Simulation summary

[HSE] RbTaNb2O8 (P1): computed band gap = 3.91 eV
[HSE] Li3Sb4O12 (P-1): computed band gap = 1.94 eV
[HSE] Ba15V32O77(AsO3)2(SeO3)15 (Pm): computed band gap = 1.72 eV
[HSE] CsKGa2O(BO3)2 (C2221): computed band gap = 5.31 eV
[HSE] Ba6Sr4V6O25 (P3): computed band gap = 3.66 eV
[r²SCAN] ordered Ga1.5Al0.5O3 (Ia-3): computed band gap = 3.83 eV; vs measured: Ga1.5Al0.5O3 (alloy, monoclinic beta, C2/m): band gap = 5.15 eV (film, XPS energy loss onset)
[HSE] MgNiGeO4 (Imma): computed band gap = 4.15 eV
[HSE06+D3] InNHCl (Pmn21): computed band gap = 3.13 eV
[r²SCANh] BiRhSn6Ge16O48 (P1): computed band gap = 1.35 eV
[HSE] CoSiTe (P21/c): computed band gap = 0.93 eV
[HSE] WSi2O7 (Pmma): computed band gap = 4.52 eV
[r²SCAN] Zr4ON3 (Cmmm): computed band gap = 0.00 eV